DFT results

Experiment gives Te (P3121) a volume of 33.99 Å³/atom (diffraction). With HSE, we obtain for trigonal Te [P3_121] an atomic volume of 36.5 Å3/atom. With GGA-PBEsol, we obtain for D03 Fe3Ga a ΔE_f of -0.13 eV/atom. In experiments on CuO (monoclinic tenorite, C2/c), the highest zone-centre phonon is 633.5 cm⁻¹ (powder, in situ Raman). Calculations on CuO [P3m1] with GGA-PBEsol (remark: without LO-TO splitting) yield an ω_max(Γ) of 504 cm-1. Calculations on tetragonal CaPd2Zn2 [I4/mmm] with OFR2 yield a calculated band-gap energy of 0.00 eV. With GGA-PBEsol, we obtain for KMgCuSe2 [P2/c] a calculated direct band gap of 2.146 eV. Calculations on orthorhombic CHfZr2 [Cmmm] with HSE yield a DOS near E_F (about ±0.2 eV) of 0.411 states/eV per atom and an average v_F of 5.317 10⁵ m/s. With r²SCAN, we obtain for monoclinic As2H3Li3 [Pm] (remark: without LO-TO splitting) an ω_max(Γ) of 2144 cm-1. With rVV10, we obtain for PdNb2Te6 [C2/m] a lowest optical phonon frequency at Γ (imaginary shown as negative) of 45.81 cm-1.